* Sb2Te3 (R-3m): r2SCAN+D4 volume per atom 33.1 Å3/atom; vs experiment: volume = 31.97 Å³/atom (302 K, diffraction)
* In3GaSe4 (I-42m): PBEsol volume per atom 25.5 Å3/atom
* rhombohedral antimony(III) iodide (R-3), at 4 GPa: HSE06@PBE calculated smallest valence-to-conduction band gap at the same k-point 2.466 eV; vs experiment: SbI3 (R-3) at ambient pressure: band gap = 2.2 eV
* ScBiGa2O6 (R3): PBE hole effective mass (harmonic mean over directions) 2.362 mₑ, Hill shear modulus 58.77 GPa, polycrystalline Young's modulus (Hill) 153.8 GPa, single-crystal elastic constant C11 258.0 GPa, single-crystal elastic constant C12 130.4 GPa